DFT results

Compound	Symmetry	System	experiment	Theory	Remark	Result
YAgSSe	R-3m	-	-	MACE-MPA-0 (machine-learned potential)	-	V/N 24 A^3/atom
Na5CuSb2	R-3m	-	-	r2SCAN+D3(BJ)	-	electron band mass 0.49 m_e
Li2Au2SnPbO4	C2	-	-	HSE06	-	calculated energy gap 1.7 eV
Cs2SrPb2Se4	C2/m	under biaxial strain of -1% in the (001) plane	-	SevenNet-l3i5 (machine-learned potential)	-	V/N 38 A^3/atom
WMoRuPt	Ama2	-	-	SevenNet-0 (machine-learned potential)	-	heat of formation -0.2 eV/atom
VN2S6	R3	under biaxial strain of +0.75% in the (0001) plane	-	PBEsol+DMFT	-	maximum long-time d-shell magnetic moment in the paramagnetic phase 0.160 Bohr magnetons; largest instantaneous d-shell moment m_inst 1.784 Bohr magnetons; mass enhancement factor 1.063
NiAs-type IrSn	P63/mmc	+0.5% biaxial strain in the (11-20) plane	-	SOGGA	-	lowest optical phonon frequency at Γ (imaginary shown as negative) 108.0 cm-1
A-type lutetia	-	-	Lu2O3 (Ia-3): band gap 5.5 eV (optical edge)	optB88-vdW	-	calculated energy gap 4.1 eV
SnTiF6	Fm-3m	-	-	TASK	-	directionally averaged hole effective mass (harmonic mean) 0.628 m_e
MgBiO3	R3	-	-	r2SCAN	without LO-TO splitting	highest phonon wavenumber at q = 0 (without LO–TO splitting) 602 cm-1
Pt3Ga	Fmmm	-	-	SCAN+rVV10	-	N(E) within ~0.4 eV of EF 0.843 states/eV per atom
Y2PtTe	R-3m	-	-	HSE06	-	N(E) within ~0.2 eV of EF 0.460 states/eV per atom; ⟨vF⟩ 4.021 10⁵ m/s
Sc3NiZn2	P4/mmm	-	-	r2SCAN	-	lattice parameter a 3.251 Å; cell length c 9.911 Å; theoretical density 5.142 g/cc; mean distance to the closest neighbouring atom 2.809 Å
LaCuGa2Al4	P4/mmm	-	-	PBEsol	-	B0 88 GPa
Sn5GeSi3C	Cm	P = 1 GPa	-	PBEsol	without LO-TO splitting	highest phonon wavenumber at q = 0 (without LO–TO splitting) 550 cm-1
AlB3P3As	Pm	-	-	GFN1-xTB (tight binding)	-	electron band mass 0.12 m_e